First-principles data

Q: What does DFT-PBE give for orthorhombic IrCu (Pmmn) (remark: doubtful: it includes the strain energy of another functional's geometry)?
A: The energy of formation is 0.13 eV/atom.

Q: What does TPSS give for trigonal Al3NP2 (P3m1)?
A: The mean electron mass is 0.19 m_e.

Task: estimate the DFT-PBEsol result for cubic ZnSe.
Answer: bulk modulus 66 GPa
Measurements on it find a bulk modulus of 61.8 GPa.

Q: What does DFT (LDA) give for cubic ZnO (F-43m) (uniaxially strained by +1.2% along [110])?
A: The theoretical smallest direct gap is 0.601 eV.
Measurements on unstrained ZnO (zinc blende, F-43m) find a band gap of 3.27 eV.

Task: estimate the DFT-r2SCAN result for rock-salt YAs (Fm-3m) (remark: doubtful).
Answer: electron-phonon coupling constant λ 0.086 and electrons' mean free path at 300 K 31.91 nm

Task: estimate the DFT-PBEsol result for NiAs-type ScTe.
Answer: volume 24.5 Å³/atom

Q: What does DFT-PBEsol give for tetragonal ordered In0.5Ga0.5N (P-4m2) (biaxial ε∥ = +1%, (110) plane)?
A: The longitudinal speed of sound in a polycrystal is 6.170 km/s, the transverse speed of sound in a polycrystal is 3.334 km/s and the elastic Debye temperature is 466.0 K.

Task: estimate the DFT-r2SCAN result for AlB2-type TiB2 (P6/mmm) (+1.2% uniaxial strain along [1-100]).
Answer: phonon-limited resistivity at 300 K 7.2 μΩ cm
Measurements on unstrained TiB2 (P6/mmm) find a resistivity of 7 μΩ cm.

Q: What does GW (G₀W₀@PBEsol) give for cubic BAs (F-43m) (+1.5% biaxial strain in the (001) plane)?
A: The theoretical band gap is 1.44 eV.
When unstrained BAs (cubic (zinc blende), F-43m) is measured, the band gap is 1.82 eV (single crystal, 300 K, UV-visible absorption).

Q: What does DFT-PBEsol give for trigonal TaRuCN (P3m1)?
A: The density is 12.20 g/cm³, the mean distance to the nearest neighbour is 2.076 Å, the lattice constant a is 2.932 Å, the lattice constant c is 5.634 Å and the mean distance from the Ru site to its 6 nearest neighbours is 2.211 Å.

Task: estimate the DFT (LDA) result for trigonal HfTi2C2N (P-3m1) (remark: doubtful: it includes the strain energy of another functional's geometry).
Answer: energy of formation -1.33 eV/atom

Task: estimate the DFT-HSE06 result for Pb2ZnSe2Te (I4/mmm).
Answer: theoretical band gap 0.00 eV